Computed values

compound  space group  case  functional  remark  result  lab value
Sn2GeC  Pmm2  -  PBE+SOC  -  density of electronic states g(E) within roughly 0.2 eV on either side of the Fermi level 0.299 states/eV per atom; average band velocity magnitude at EF 7.354 10⁵ m/s  -
Ti₂WVSi₄  Pmmm  -  PET-OMAD-S (machine-learned potential)  without LO-TO splitting  highest optical phonon frequency at Γ 413 cm-1  -
HLuO₂  Pmn2₁  -  DFT (PBE)  -  average volume per atom 11.2 Å3/atom  -
Sr3HfMn2O9  P4/mmm  -  LAK  not the ground state  density of electronic states g(E) within roughly 0.4 eV on either side of the Fermi level 0.211 states/eV per atom; spin polarisation near the Fermi level 1.34 %; largest local spin magnetic moment μ_spin 2.883 μB  -
Ti₂AgCu  P4mm  -  EAM (force field)  doubtful: it relaxed to a cell whose proportions differ from the given one's by over 8%; without LO-TO splitting  highest optical phonon frequency at Γ 264 cm-1  -
ZrCoP  F-43m  -  DFT (PBE)  -  average volume per atom 15.4 Å3/atom  -
SiO2  P6322  at 2 GPa  HSE06@PBE  -  theoretical direct band gap 7.415 eV  SiO2 (P42/mnm) at ambient pressure: optical gap 8.75 eV (single crystal, 290 K, optical absorption threshold)
fluorite-type PbF₂  -  +1.2% biaxial strain in the (001) plane  DFT (PBEsol)  -  average volume per atom 16.8 Å3/atom  unstrained PbF2 (Fm-3m): volume 17.38 Å³/atom (diffraction)
NiFe  Pm-3m  -  DFT (PBEsol)  -  unit cell dimension a 2.807 angstrom; calculated density 8.604 g/cm3; mean distance to the closest neighbouring atom 2.431 angstrom; d_min(Ni–any atom) 2.431 angstrom  NiFe (tetrataenite, P4/mmm): density 8.275 g/cm³ (calculated from cell)
Cd₃ZnS₄  Cm  -  DFT (PBEsol)  -  average volume per atom 23.2 Å3/atom  -
Li₂LaAl  Fm-3m  -  RPBE+D3  -  bulk modulus B 36 GPa  -
Al₃P₂As  P3m1  -0.8% biaxial strain in the (0001) plane  DFT (PBEsol)  -  energy relative to the unstrained structure 1.580 meV/atom; mean in-plane stress σ∥ (positive = tensile) -1.449 GPa  -
MgZnSe₂  P6₃mc  +1.2% biaxial strain in the (0001) plane  PET-OMat-S+D3(BJ) (machine-learned potential)  -  average volume per atom 24.6 Å3/atom  -
Al2NP  R3m  +1.5% biaxial strain in the (0001) plane  DFT (PBE)  -  average volume per atom 15.7 Å3/atom  -
Hf₃S₅Se  -  atomically thin sheet, +0.75% biaxial strain in its plane  DFT (PBEsol)  -  ionization potential (IP) 6.19 eV  -
Ge₅Si₃C₂  R3m  +3% biaxial strain in the (0001) plane  DFT (PBEsol)  -  out-of-plane strain normal to (0001) -1.258 %  -
HgZnSTe  R3m  -  MACE-MPA-0 (machine-learned potential)  -  Voigt–Reuss–Hill shear modulus 12.05 GPa; VRH-averaged elastic modulus E 32.64 GPa; elastic constant C11 50.33 GPa; elastic constant C12 26.45 GPa; elastic constant C13 27.40 GPa; elastic constant C33 81.34 GPa  -
YAu2Cd  Fm-3m  on the lattice of YAu2In  MS2  -  density of electronic states g(E) within roughly 0.2 eV on either side of the Fermi level 0.510 states/eV per atom; average band velocity magnitude at EF 7.578 10⁵ m/s  -
ferroelectric NaNO₂  -  -0.8% uniaxial strain along [001]  MACE-MPA-0+D3(BJ) (machine-learned potential)  -  energy relative to the unstrained structure 0.188 meV/atom; uniaxial stress σ (positive in tension) -0.577 GPa  -
CdMg2N2  P-3m1  -  DFT (PBE)  without LO-TO splitting  highest optical phonon frequency at Γ 485 cm-1  -
Sn₃Si₂GeSe₁₂  P1  -  DFT (PBE)  -  heat of formation -0.26 eV atom⁻¹  -
NaCl-type SrSe  -  -  WC  -  direction-averaged hole mass mh (harmonic mean) 0.396 m_e  -
Nb3ZrO8  I-42m  -1.5% biaxial strain in the (110) plane  DFT (PBEsol)  doubtful  density of electronic states g(E) within roughly 0.4 eV on either side of the Fermi level 0.796 states/eV per atom  -
SiGe  P3m1  +1% biaxial strain in the (10-10) plane  GFN1-xTB (tight binding)  without LO-TO splitting  highest optical phonon frequency at Γ 426 cm-1  Si0.5Ge0.5 (diamond-type random alloy, Fd-3m): highest zone-centre phonon 490 cm⁻¹ (film, 300 K, Raman scattering)